Measurements on K3Sb (P63/mmc) at ambient pressure find a volume of 42.02 Å³/atom (diffraction). vdW-DF-cx predicts that K₃Sb (potassium antimonide) (P6₃/mmc, No. 194) (at 1.5 GPa) has an average volume per atom of 38.6 Å³ per atom.
GFN1-xTB (tight binding) gives CrW₇ (C2/m, No. 12) (remark: without LO-TO splitting) a highest-frequency Γ mode without LO–TO splitting of 256 1/cm.
AM05 predicts that KLaNBr (R3m) has an average volume per atom of 25.3 Å³ per atom.
PBEsol predicts that HfN₂Zr (Amm2, No. 38) has an average volume per atom of 11.6 Å³ per atom.
PBEsol gives AlCuMnSn (P4mm, No. 99) an average volume per atom of 15.0 Å³ per atom.
PBEsol gives bcc tantalum a mean density of states in a window of roughly ±0.2 eV centred on EF of 1.301 states/eV per atom and an avg. Fermi velocity vF of 6.139 10⁵ m/s.
PET-MAD-S 1.6 (machine-learned potential) predicts that Hf2ZrTiN4 (Pmm2) (+2% biaxial strain in the (001) plane) has an average volume per atom of 11.6 Å³ per atom.
PBEsol predicts that L12 MnZn₃ (Pm3̄m, No. 221) (on the lattice of TiZn3) has an average nearest-neighbor distance of 2.729 Å and an average distance from the Mn site to its 12 nearest neighbors of 2.729 Å.
MACE-MPA-0 (machine-learned potential) gives GaGe₂SbTe₅ (P3m1, No. 156) (P3m1 order with 30% unlike pairs) (remark: doubtful: it includes the strain energy of another functional's geometry) a ΔE relative to the P3m1 ordered structure (20% unlike pairs) of 3.971 meV atom⁻¹.
r2SCAN gives CoGe₄Ni₇Si₄ (Pm, No. 6) (-1% biaxial strain in the (010) plane) an a of 5.129 Å, a length of lattice vector b of 3.416 Å, a cell parameter along the c axis of 11.36 Å, a ρ of 7.283 g/cc, an average nearest-neighbor distance of 2.285 Å and a shortest bond length from Si to its first coordination sphere of 2.236 Å.
Measurements on NiFe3N (Pm-3m) find a saturation moment per atom of 1.43 μB (powder). WC gives NiFe3N (Pm-3m) a magnetic moment per atom of 1.57 μB per atom.
CHGNet 0.3.0 (machine-learned potential) predicts that CoFe (Pm3̄m, No. 221) (at 6 GPa) (remark: without LO-TO splitting) has a highest-frequency Γ mode without LO–TO splitting of 185 1/cm.
r2SCAN gives calcite-type GaBO3 (R-3c) a polycrystalline shear modulus in the Voigt-Reuss-Hill approximation of 117.1 GPa, an E_VRH of 297.4 GPa, an elastic stiffness constant C11 of 457.3 GPa, an elastic stiffness constant C12 of 166.5 GPa and an elastic stiffness constant C13 of 112.6 GPa.
r2SCAN+rVV10 gives C₂NbTa (Pm, No. 6) (on the lattice of TaNbN2) a mean density of states in a window of roughly ±0.4 eV centred on EF of 0.443 states/eV per atom.
PBE gives Ba₂NbO₆Ru (P4/mmm, No. 123) a ΔHf of -2.42 eV per atom.
Measurements on unstrained TiO2 (rutile, P42/mnm) find a highest zone-centre phonon of 826 cm⁻¹ (Raman). PBEsol gives TiO2 (P42/nmc) (on the lattice of ZrO2) (remark: without LO-TO splitting) a highest-frequency Γ mode without LO–TO splitting of 562 1/cm.
PBEsol predicts that B₂FeNi (Amm2, No. 38) (-0.5% biaxial strain in the (001) plane) has a mean density of states in a window of roughly ±0.2 eV centred on EF of 0.454 states/eV per atom, an avg. Fermi velocity vF of 3.028 10⁵ m/s, a degree of spin polarisation around EF of 5.77 %, a maximum site-projected spin moment of 0.934 Bohr magnetons, an E_strain of 0.634 meV atom⁻¹ and an average in-plane stress (σxx + σyy)/2 (tensile > 0) of -2.592 GPa.
PET-OMat-S (machine-learned potential) predicts that FeMnNi₂P₂ (Pmn2₁, No. 31) has a ΔHf of -0.53 eV per atom.
Experiment gives O7Sr3V2 (I4/mmm) a = 3.839, c = 20.25 Å (tetragonal, polycrystal, powder X-ray diffraction). PBE+U gives Ruddlesden–Popper O₇Sr₃V₂ (I4/mmm, No. 139) an a of 3.973 Å and a cell parameter along the c axis of 19.94 Å.
r2SCAN predicts that MgScS2I (I-4m2) (+1.5% biaxial strain in the (001) plane) has a strain component in the direction normal to (001) of -1.607 %.
MACE-MPA-0+D3(BJ) (machine-learned potential) gives Pb2HfSnO6 (I4mm) a ΔHf of -2.21 eV per atom.
PBEsol predicts that CoNiAl2 (Cmmm) (+1% biaxial strain in the (001) plane, other dimensions held) has a mean density of states in a window of roughly ±0.2 eV centred on EF of 0.625 states/eV per atom, an E_strain of 2.652 meV atom⁻¹ and an average in-plane stress (σxx + σyy)/2 (tensile > 0) of 3.786 GPa.
Experiment gives CdSe2Zn (alloy, F-43m) a band gap of 2.1 eV (experimental value quoted from Adachi's 2009 compilation). HSE06@PBE gives CdSe₂Zn (P3m1, No. 156) a theoretical direct gap Eg,dir of 1.619 eV.
LDA gives Al₃AsNP (P3m1, No. 156) a bulk modulus B0 of 96 GPa.